Simulation summary

C₄H₆N₂O₄ (space group No. 2), at 2 GPa by r2SCAN+D3(BJ)-ATM (remark: doubtful) -> directionally averaged hole effective mass (harmonic mean) 3.094 m₀
perovskite yttrium orthochromite, -0.8% uniaxial strain along [100] by r2SCAN (remark: not the ground state) -> directionally averaged hole effective mass (harmonic mean) 2.603 m₀, largest atomic spin magnetic moment 2.822 Bohr magnetons, strain energy per atom 0.570 meV/atom, longitudinal stress in uniaxial tension (+) or compression (−) -1.921 GPa [measured: unstrained YCrO3 (orthorhombic perovskite, Pnma): ordered moment = 2.45 μB (for Cr, 12 K, neutron powder diffraction)]